Simulation summary

| Crystal | Space group | Case | Method | Remark | Result | experimental value |
|---|---|---|---|---|---|---|
| H2Cd2SiO5 | Imm2, orthorhombic | - | MACE-MPA-0 (machine-learned potential) | - | lowest Γ-point phonon frequency excluding acoustic modes (imaginary reported as negative) -112.4 1/cm | - |
| WGa4 | Immm, orthorhombic | - | MACE-MPA-0 (machine-learned potential) | doubtful: it relaxed to a cell whose proportions differ from the given one's by over 8% | lowest Γ-point phonon frequency excluding acoustic modes (imaginary reported as negative) -45.70 1/cm | - |
| Zn2SeTe | P3m1, trigonal | (0001) plane strained biaxially by +2% | PET-OMat-S+D3(BJ) (machine-learned potential) | - | lowest Γ-point phonon frequency excluding acoustic modes (imaginary reported as negative) 39.54 1/cm | - |
| Fe7Co | P2/m, monoclinic | - | MEAM (force field) | - | lowest Γ-point phonon frequency excluding acoustic modes (imaginary reported as negative) 82.14 1/cm | - |
| MnCoAlSi | F-43m | +0.75% uniaxial strain along [111] | PET-OMat-S (machine-learned potential) | - | lowest Γ-point phonon frequency excluding acoustic modes (imaginary reported as negative) 234.8 1/cm | - |
| Hf4S7Se | P3m1 | - | MACE-MPA-0+D3(BJ) (machine-learned potential) | - | lowest Γ-point phonon frequency excluding acoustic modes (imaginary reported as negative) 50.22 1/cm | - |
| GaN | P63/mmc, hexagonal | - | rev-vdW-DF2 | doubtful | lowest Γ-point phonon frequency excluding acoustic modes (imaginary reported as negative) 13.15 1/cm | - |
| SnGe | P63mc, hexagonal | - | DFT (LDA) | - | lowest Γ-point phonon frequency excluding acoustic modes (imaginary reported as negative) 40.94 1/cm | - |
| rutile (TiO2) | - | (110) plane strained biaxially by -1.5% | DFT (LDA) | - | lowest Γ-point phonon frequency excluding acoustic modes (imaginary reported as negative) 102.2 1/cm; mean clamped-ion dielectric constant 7.961; long-wavelength index of refraction (isotropic average) 2.822 | unstrained TiO2 (P42/mnm): electronic permittivity = 6.34 (average over crystal directions); unstrained TiO2 (rutile, P42/mnm): refractive index = 2.903 (at 589 nm, higher of two principal indices) |
| MgCdZn2S4 | P3m1, trigonal | - | PET-OMAD-S (machine-learned potential) | - | lowest Γ-point phonon frequency excluding acoustic modes (imaginary reported as negative) 41.90 1/cm | - |
| ZnGeN2 | P-6m2 | - | PBE+D3(BJ) | - | lowest Γ-point phonon frequency excluding acoustic modes (imaginary reported as negative) -221.4 1/cm | - |
| In2AsSb | P3m1, trigonal | at p = 1.5 GPa | optB88-vdW | - | lowest Γ-point phonon frequency excluding acoustic modes (imaginary reported as negative) 25.86 1/cm | - |
| Al2GeSiO7 | Cm, monoclinic | - | rigid-ion Morse (force field) | - | lowest Γ-point phonon frequency excluding acoustic modes (imaginary reported as negative) -73.96 1/cm | - |
| HfSSe | - | 2D form, uniaxial strain of +3.2% parallel to the shortest primitive vector | DFT-PBE | - | lowest Γ-point phonon frequency excluding acoustic modes (imaginary reported as negative) 97.81 1/cm | - |
| InAlSb2 | P-4m2, tetragonal | (001) in-plane biaxial strain of -2.25%, no out-of-plane cell relaxation | DFT-PBE | doubtful | lowest Γ-point phonon frequency excluding acoustic modes (imaginary reported as negative) 42.12 1/cm | - |
| Ge5S2Se3 | C2/m, monoclinic | - | MACE-MPA-0 (machine-learned potential) | - | lowest Γ-point phonon frequency excluding acoustic modes (imaginary reported as negative) -71.00 1/cm | - |
| BAs | Fmm2, orthorhombic | - | DFT (LDA) | - | lowest Γ-point phonon frequency excluding acoustic modes (imaginary reported as negative) 175.2 1/cm | - |
| InAlPSb | Pmm2, orthorhombic | uniaxial strain ∥ [001]: +2.4% | PBEsol+D3(BJ) | - | lowest Γ-point phonon frequency excluding acoustic modes (imaginary reported as negative) 59.94 1/cm | - |
| AgPd2Sn | F-43m, cubic | - | MACE-MPA-0 (machine-learned potential) | - | lowest Γ-point phonon frequency excluding acoustic modes (imaginary reported as negative) 108.1 1/cm | - |
| Fe6PtPd | P4/mmm, tetragonal | - | EAM (force field) | - | lowest Γ-point phonon frequency excluding acoustic modes (imaginary reported as negative) 98.50 1/cm | - |
| MoS2 | - | 2D form | PET-OMat-S (machine-learned potential) | - | lowest Γ-point phonon frequency excluding acoustic modes (imaginary reported as negative) 275.9 1/cm | - |
| WC-type NbN | - | strained +3.6% in shear between [1-100] and [11-20] | PET-OMat-S (machine-learned potential) | - | lowest Γ-point phonon frequency excluding acoustic modes (imaginary reported as negative) 510.5 1/cm | - |
| Sn3Ge3Si2 | P3m1, trigonal | - | DFT-PBE | - | lowest Γ-point phonon frequency excluding acoustic modes (imaginary reported as negative) 33.18 1/cm | - |
| TiSiO4 | Cmmm, orthorhombic | (001) plane strained biaxially by -0.5% | PET-OMat-S (machine-learned potential) | - | lowest Γ-point phonon frequency excluding acoustic modes (imaginary reported as negative) 94.89 1/cm | - |